At the DFT-PBEsol level, barium nickel niobate (P63/mmc, no. 194) shows a shear modulus G of 57 GPa and an E of 148 GPa.
According to DFT (r2SCAN), zinc uranate (Imma, no. 74) has a volume of 12.4 A^3/atom.
At the DFT (r2SCAN) level, the (100) surface of Ni3Ge2Si (P21/c) (slab: large) shows a hydrogen adsorption energy calculated with the r²SCAN functional of -0.19 eV, an oxygen adsorption energy calculated with the r²SCAN functional of 0.70 eV and a r2SCAN-calculated ΔΔE_ads(H − O) of -0.89 eV.
According to DFT (r2SCAN), the Fe-Co-Ga compound Fe14CoGa (Cmmm, no. 65) has a maximum local moment m_max of 2.83 Bohr magnetons, a μ_0M_s of 2.38 T, a magnitude of the spin polarisation P at the Fermi energy of 35 % and a lowest energy among non-FM spin configurations, referenced to FM of 99 meV per magnetic atom.
At the hybrid DFT (HSE06) level, IrIn31Sb32 (iridium indium antimonide) (Cm, no. 8) shows a theoretical Eg of 0.00 eV.
According to r2SCANh, YInO3 (Pnma) has a theoretical Eg of 4.27 eV. Measurements on YInO3 (P63cm) find a band gap of 3.8 eV (powder, diffuse reflectance edge).
At the DFT (r2SCAN) level, the (11-1) surface of m-zirconia (remark: with the H2O split) shows a H2O adsorption energy at a metal or metalloid cation site of -1.38 eV and a H2O adsorption energy minus NH3 adsorption energy on a metal/metalloid cation of -0.25 eV.
According to DFT (r2SCAN), UNi2P2 (uranium nickel phosphide) (I4/mmm, no. 139) has a net magnetic moment μ of 0.00 μ_B/atom.
At the DFT (r2SCAN) level, Ba3LaBC25F5 (P1, no. 1) shows a D_calc of 3.89 g/cc, a formation energy ΔEcp relative to the most competing phases of 32 meV/atom, a cohesive energy per atom of 6.96 eV atom⁻¹ and an electronic density of states at the Fermi level N(EF) of 0.20 per eV per atom.
According to hybrid DFT (HSE06), In7Ga24SbO48 (P1, no. 1) has a theoretical E_gap with SO coupling of 1.77 eV, a D_calc of 6.09 g/cc and a formation energy ΔEcp relative to the most competing phases of 32 meV/atom.
At the DFT (r2SCAN) level, Y3Pd20Si6 (yttrium palladium silicide) (Fm-3m, no. 225) shows a theoretical Eg of 0.00 eV.
At the the study of a defect in DD-RSH-CAM (in r2SCAN+rVV10's lattice) level, a S-site vacancy in lanthanum sulfide chloride (F-43m, no. 216) shows an anion vacancy donor level below the conduction band minimum (DD-RSH-CAM) of 0.70 eV and a min(ET − EV, EC − ET) for the deepest defect level in DD-RSH-CAM of 0.70 eV.
At the r2SCAN+rVV10 level, NaInSe2 (sodium indium selenide) (R-3m, no. 166) shows a hydrogenic donor ionization energy ED of 28.1 meV, an effective Bohr radius of a hydrogenic donor of 17.1 Å and a static dielectric constant for point-charge screening of 14.9.
At the hybrid DFT (HSE06) level, Mg3TeSe2 (Immm, no. 71) shows a theoretical Eg of 1.56 eV.
At the r2SCAN+rVV10 level, Ag2PbBeS4 (silver lead beryllium sulfide) (I-4, no. 82) shows a compression modulus of 65 GPa.
At the an estimate of Ce³⁺'s light (PBEsol ΔSCF and a learned potential's force constants, scaled to measurement) level, NaLiCaBr4 (sodium lithium calcium bromide) (Pnma, no. 62) shows an est. Ce(III) 5d-to-4f transition energy in emission of 3.51 eV.
At the r2SCAN+rVV10 level, the (10-12) surface of CsTh2As2P (P63mc, no. 186) (remark: may be polar) shows a surface formation energy of 1.00 J m-2.
At the G0W0 with the Bethe-Salpeter equation (from r2SCAN) level, CrVO4-type indium phosphate shows a lowest direct excitonic transition energy from G₀W₀ and the Bethe–Salpeter equation of 5.53 eV and a theoretical Eb of the optical-gap exciton of 0.50 eV.
At the DFT (r2SCAN) level, the W-Co-Al compound WCo6Al (Fm-3m, no. 225) shows a formation energy of 0.05 eV atom⁻¹.
According to DFT (r2SCAN), Mn2GeO6 (Pbcn, no. 60) has a maximum local moment m_max of 2.40 Bohr magnetons, a μ_0M_s of 0.00 T and a lowest energy among non-FM spin configurations, referenced to FM of -24 meV per magnetic atom.
According to r2SCAN+rVV10, AcBiO2Te (Cmcm, no. 63) has a net magnetic moment μ of 0.00 μ_B/atom.
According to r2SCAN+rVV10, Ag3(BF4)Te (P-43m) has a volume of 17.8 A^3/atom.
At the DFT (r2SCAN) level, the Ni-Cu-Al compound NiCuAl3 (I4mm, no. 107) shows a formation energy of -0.30 eV atom⁻¹.
According to hybrid DFT (HSE06), rhenium(VII) oxide (R-3, no. 148) has a theoretical minimum direct band gap of 5.12 eV.
According to r2SCAN+rVV10, the (10-1) surface of La2Zn3Cl12 (lanthanum zinc chloride) (C2/c, no. 15) (remark: perhaps lowered by a distortion) has a surface formation energy of 0.29 J m-2.
At the r2SCAN+rVV10 level, Ba4N2Cl (R-3m, no. 166) shows a theoretical Eg of 0.00 eV.
According to r2SCAN+rVV10, HgCdAs4 (mercury cadmium arsenide) (F222, no. 22) has a net magnetic moment μ of 0.00 μ_B/atom.
According to DFT (r2SCAN), YbMgSi (ytterbium magnesium silicide) (Pnma, no. 62) has a shear modulus G of 44 GPa and an E of 106 GPa.
At the r2SCAN+U level, GeW9O30 (P-1, no. 2) shows a volume of 13.3 A^3/atom.
According to DFT (r2SCAN), the Zr-W-Mo compound Zr4W5Mo3 (R-3m, no. 166) has a compression modulus of 212 GPa.
At the DFT (r2SCAN) level, MgBe2Cl6 (magnesium beryllium chloride) (Fdd2, no. 43) shows a net magnetic moment μ of 0.00 μ_B/atom.
At the DFT (r2SCAN) level, HfTaNbC3 (hafnium tantalum niobium carbide) (C2/m, no. 12) shows a net magnetic moment μ of 0.00 μ_B/atom.